LiYInP₂ (Pmmm)
functional: PET-OMAD-S (machine-learned potential)
incompressibility: 65 GPa

KBe₂BO₃F₂ (R3̄c)
functional: PBE+D3
cell volume per atom: 12.0 Å³/atom
lab value: volume = 11.75 Å³/atom (291 K, diffraction)

TaHf4C2N3 (R-3m), +2.4% biaxial strain in the (0001) plane, other dimensions held
functional: TPSS
calculated bandgap: 0.00 eV

Rb2PdF6 (Fm-3m)
functional: PBEsol
remark: without LO-TO splitting
maximum zone-center phonon frequency (no LO-TO splitting): 590 1/cm

B1 beryllium selenide
functional: r2SCAN
incompressibility: 92 GPa
lab value: BeSe (zinc blende (B3), F-43m): bulk modulus = 92.2 GPa (powder, 300 K)

TaGeSi (P4/mmm)
functional: SevenNet-l3i5 (machine-learned potential)
formation enthalpy: -0.21 eV per atom

Ca3Ni2Zn2Si4 (P-3m1)
functional: PBE
cell volume per atom: 19.7 Å³/atom

In₄PAsSb₂ (R3m)
functional: PBEsol
wavenumber of the lowest-lying optical phonon at the Brillouin zone centre (negative if imaginary): 27.44 1/cm

Na2SO (P31m)
functional: MACE-MPA-0 (machine-learned potential)
remark: without LO-TO splitting
maximum zone-center phonon frequency (no LO-TO splitting): 671 1/cm

In₆N₂As₃Sb (P3m1), uniaxial [112̄0] strain of -3%, laterally clamped
functional: LDA
ΔE vs. the undeformed cell: 6.632 meV per atom
σ (uniaxial, tension positive): -2.789 GPa

BaSrTi2O6 (Amm2)
functional: WC
remark: doubtful
harmonic average of the effective mass of holes over crystal directions: 1.178 m_e

Bi₃Sb₅ (Cm), Cm configuration, 58% heteroatomic pairs
functional: PBE
crystal density: 7.544 g/cm^3
nearest-neighbor distance averaged over all atoms: 2.974 Å
length of lattice vector a: 9.405 Å
unit-cell parameter b: 8.921 Å
lattice constant c: 6.504 Å
cell angle beta (conventional cell): 94.36 deg

ordered Sn₀.₅Si₀.₅Pb₂ (P3m1)
functional: PBE
length of lattice vector a: 4.722 Å
lattice constant c: 23.78 Å
crystal density: 7.055 g/cm^3
nearest-neighbor distance averaged over all atoms: 2.860 Å
shortest Sn–X distance (X in the first shell): 2.812 Å
maximum first-shell bond length around tin: 3.009 Å

TaSi4C5 (R3m)
functional: PET-MAD-S 1.6 (machine-learned potential)
remark: without LO-TO splitting
maximum zone-center phonon frequency (no LO-TO splitting): 874 1/cm

ordered Si₁.₅Ge₀.₅C (P6₃mc)
functional: LDA
N(E) within ~0.4 eV of EF: 0.255 states/eV per atom

ordered Mg₀.₅Hg₀.₅F₂ (Cmmm)
functional: PBE
cell volume per atom: 14.4 Å³/atom

rhombohedral BiFeO3 (R3c), at 7.5 GPa
functional: r2SCAN
remark: without LO-TO splitting
maximum zone-center phonon frequency (no LO-TO splitting): 666 1/cm
lab value: BiFeO3 (rhombohedral R3c) at ambient pressure: highest zone-centre phonon = 525 cm⁻¹ (bulk sample, E mode, Raman spectroscopy)

TiWC (P3m1)
functional: SevenNet-l3i5 (machine-learned potential)
cell volume per atom: 12.6 Å³/atom

Al2SeS (R3m)
functional: LDA
harmonic average of the effective mass of holes over crystal directions: 0.446 m_e
shear modulus (VRH average): 21.97 GPa
E_VRH: 54.77 GPa
c11: 108.3 GPa
c12: 28.61 GPa

RhCo (P6̄m2), (0001)-plane biaxial strain: -2%
functional: PBE
length of lattice vector a: 2.607 Å
lattice constant c: 4.249 Å
crystal density: 10.75 g/cm^3
nearest-neighbor distance averaged over all atoms: 2.604 Å
shortest Rh–X distance (X in the first shell): 2.604 Å
maximum first-shell bond length around rhodium: 2.607 Å

KYZr₂O₆ (P4/mmm)
functional: AM05
calculated bandgap: 2.68 eV

ordered Ge₀.₂₅Si₀.₇₅ (P3m1), +3% biaxial strain in (0001), no Poisson relaxation
functional: GW (G₀W₀@PBE)
calculated minimum direct band gap: 0.699 eV

LiIO₃ (lithium iodate) (P6₃), uniaxially strained by +2% along [0001]
functional: PBEsol
remark: without LO-TO splitting
maximum zone-center phonon frequency (no LO-TO splitting): 778 1/cm
lab value: unstrained LiIO3 (P63): highest zone-centre phonon = 848 cm⁻¹ (single crystal, E1 polar mode, Raman)

LiO₄Cl, ultrathin sheet
functional: PBE0@PBE
calculated bandgap: 8.83 eV

β-quartz silica
functional: HSE06+D3(BJ)
calculated bandgap: 7.50 eV
lab value: SiO2 (phase not stated): band gap = 9.0 eV (300 K)

ordered NbSe₀.₅Te₁.₅, ultrathin sheet, uniaxial Δa/a0 = +0.8%, with a the shortest lattice vector
functional: PW91
N(E) within ~0.2 eV of EF: 0.849 states/eV per atom

InScAl2N4 (P-42m)
functional: PBE
electron effective mass: 0.26 m_e

CuPt-ordered Ga2PAs (R3m)
functional: GW (G₀W₀@PBE)
calculated minimum direct band gap: 1.840 eV
lab value: GaP0.5As0.5 (alloy, F-43m): smallest direct gap = 2.04 eV (polycrystal, 1e+17 carriers per cm³, 300 K, electroreflectance)

La₂AlRuO₆ (P4/mmm)
functional: PET-OMat-S (machine-learned potential)
wavenumber of the lowest-lying optical phonon at the Brillouin zone centre (negative if imaginary): -72.49 1/cm

B3NP2 (P3m1)
functional: PBEsol
crystal density: 3.091 g/cm^3
nearest-neighbor distance averaged over all atoms: 1.768 Å
length of lattice vector a: 3.015 Å
lattice constant c: 7.399 Å
mean first-shell distance ⟨R⟩ for the B site: 1.835 Å

NiAuSn₈ (C222), (001)-plane biaxial strain: -2%
functional: r2SCAN
mean in-plane stress σ∥ (positive = tensile): -3.198 GPa

Sn₄Ge₂SeTe₅ (P3m1)
functional: PBEsol
formation enthalpy: -0.25 eV per atom